| Compound | Space group | System | experiment | Method | Remark | Volume [Å3/atom] |
|---|---|---|---|---|---|---|
| PbInSb | R3m, rhombohedral | - | - | SOGGA | - | 29.8 |
| Sn | P63/mmc, hexagonal | - | Sn (I41/amd): volume = 27.06 Å³/atom (298 K, diffraction) | r2SCAN | - | 35.3 |
| PtCo3Fe3Mn | P4mm, tetragonal | - | - | PET-OMat-S (machine-learned potential) | not the ground state | 12.2 |
| CoPd2HfSi4 | Pm, monoclinic | - | - | PET-OMat-S (machine-learned potential) | doubtful: it relaxed to a cell whose proportions differ from the given one's by over 8% | 14.9 |
| ScGa5B2N8 | P3m1 | - | - | TM | doubtful: the cell isn't fully relaxed | 10.4 |
| tetradymite-type Bi2Se2Te | - | under uniaxial strain of +2.4% in the [0001] direction | unstrained Bi2Se2Te (R-3m): volume = 29.43 Å³/atom (diffraction) | GFN1-xTB (tight binding) | - | 27.6 |
| CoZrSi | Pnma, orthorhombic | ε_biax = +2.4% in the (010) plane | - | r²SCAN+rVV10 | - | 14.9 |
| SnGaRh2Y | P4/nmm, tetragonal | - | - | MACE-MPA-0 (machine-learned potential) | - | 19.9 |